First-principles data

At the HSE12 level, Al4GaP2As3 in Imm2 shows a theoretical bandgap energy of 2.32 eV.
According to PBEsol, Cs3ClBr2 in P-3m1 has a theoretical bandgap energy of 4.44 eV.
At the HSE06 level, Nb5Ta6 (100) in C2/m (17.6 Å slab) shows a theoretical bandgap energy of 0.00 eV.
According to N12-SX, a (010)-oriented film of HCdOF (around 11 Å in thickness, indices relative to the ordered structure's axes, outermost F exchanged for Cl) has a theoretical bandgap energy of 3.59 eV.
According to r2SCAN+D3(BJ), an isolated sheet of ordered GaSe0.5S0.5 in R3m (2L) has a theoretical bandgap energy of 2.16 eV.
At the HSEsol level, the (010) surface of Ga2S2Te in Cc (10.4 Å film) shows a theoretical bandgap energy of 1.70 eV.
At the HSE06 level, Au3Pt (11-20) in P-6m2 (5.6 Å slab) shows a theoretical bandgap energy of 0.00 eV.
At the r2SCAN-L level, Sc2Sb2SeS in P4mm shows a theoretical bandgap energy of 0.00 eV.
According to BEEF-vdW, GaVO3 (010) in Cmcm (12.1 Å slab) (remark: not the ground state) has a theoretical bandgap energy of 0.00 eV.
According to r²SCAN, MnLiNaBr4 in I-4 has a theoretical bandgap energy of 3.75 eV.
According to HSE06, ScKRbSbTe4 in P2/m has a theoretical bandgap energy of 1.66 eV.
According to r2SCAN+rVV10, YGe (001) in I4_1/amd (5.3 Å slab) has a theoretical bandgap energy of 0.00 eV. Measurements on bulk YGe (Cmcm) find a band gap of 0 eV (metallic, no gap).
According to MS1, Ir8Pd in I4/mmm has a theoretical bandgap energy of 0.00 eV.
According to HSE06, RhRu4Ti5 (110) in P4/mmm (8.6 Å slab) has a theoretical bandgap energy of 0.00 eV.
According to HSE06, SnGe2 in I4_1/amd has a theoretical bandgap energy of 0.00 eV.
At the LDA level, Zn2PdMg4 in R-3m shows a theoretical bandgap energy of 0.00 eV.
According to BEEF-vdW, Ga6Mn5 (010) in Immm (9.2 Å slab) has a theoretical bandgap energy of 0.00 eV.
At the HISS level, Sn2Ge3Se2Te3 (11-20) in R3m (8.3 Å slab) shows a theoretical bandgap energy of 1.19 eV.
According to HISS+SOC, an isolated sheet of Sb2SeTe2 in P-1 (1 ML) has a theoretical bandgap energy of 0.87 eV. Experimentally, bulk Sb2SeTe2 (alloy, R-3m) has a band gap of 0.38 eV (4.2 K, infrared transmission).
At the HSE06 level, LaCsTe2 (11-20) in R-3m (11.7 Å slab) shows a theoretical bandgap energy of 2.05 eV.
According to HSE06, Zn2Au2Sr in I4/mmm has a theoretical bandgap energy of 0.00 eV.
At the HISS level, CoIr (10-10) in P-3m1 (6.9 Å slab) shows a theoretical bandgap energy of 0.00 eV.
According to HSE06, InScY2N4 in Pmm2 has a theoretical bandgap energy of 1.58 eV.
According to HSE06, AgZnCsS2 in Cmme has a theoretical bandgap energy of 3.23 eV. Experiment gives it a band gap of 2.12 eV (UV-vis diffuse reflectance).
At the HISS level, the (110) surface of Sc4CoCu3 in P4/mmm (4.5 Å film) shows a theoretical bandgap energy of 0.00 eV.
At the HSE06 level, AlZn2AgSe4 (100) in I-42m (14.4 Å slab) shows a theoretical bandgap energy of 1.83 eV.
At the HSE06 level, CuNiSr2P2 (11-20) in P-6m2 (4.0 Å slab) (remark: doubtful) shows a theoretical bandgap energy of 0.31 eV.
According to r²SCAN, MoZrSe4 in Cm (remark: doubtful: the gap is so narrow that the bands may be crossed or inverted) has a theoretical bandgap energy of 0.10 eV.
At the HSE06 level, AgAuZr2 (110) in P4/mmm (6.5 Å slab) shows a theoretical bandgap energy of 0.00 eV.
According to HSE06, KHS in Pmc2_1 has a theoretical bandgap energy of 4.11 eV.
According to PBEsol, Be4Si3GeP2Sb2As4 in P1 has a theoretical bandgap energy of 0.00 eV.
At the N12-SX level, K3Cl2I in P-3m1 shows a theoretical bandgap energy of 4.60 eV.